crystal & symmetry & method & result & experimental value \\
\hline
BeSiB2P4 & I-4 & PBE & calculated density 2.69 g/cm³; E$_{hull}$ (compound itself excluded from the hull) 76 meV atom⁻¹; cohesive energy 4.67 eV per atom & - \\
TiMoB$_4$ & P6/mmm & r2SCAN & cell volume per atom 8.6 A^3/atom & - \\
Sr$_2$CuCoO$_4$ & Pmmm & r2SCAN & net magnetization 0.00 μB per atom & - \\
mercuric sulfate & C2 & r2SCANh & calculated minimum direct energy gap 4.72 eV; calculated density 5.29 g/cm³ & HgSO4 (orthorhombic, Pmn21): density 6.5 g/cm³ (calculated from X-ray cell) \\
LuMnSi$_2$ & I4$_1$/amd & r2SCAN & calculated density 7.39 g/cm³; E$_{hull}$ (compound itself excluded from the hull) 9 meV atom⁻¹; cohesive energy 4.81 eV per atom; density of states at the Fermi energy 0.27 per eV per atom & - \\
GdNi4Au & F-43m & r2SCAN & calculated bandgap energy 0.00 eV & - \\
β-sodium disulfide & - & HSE06 & cell volume per atom 22.3 A^3/atom & NaS (R-3m): volume 26.23 Å³/atom (diffraction) \\
chloryl fluoride & Cc & diffusion Monte Carlo on cohesion (with LDA's fixed nodes) & E$_{coh}$ (DMC) 1.94 eV per atom & - \\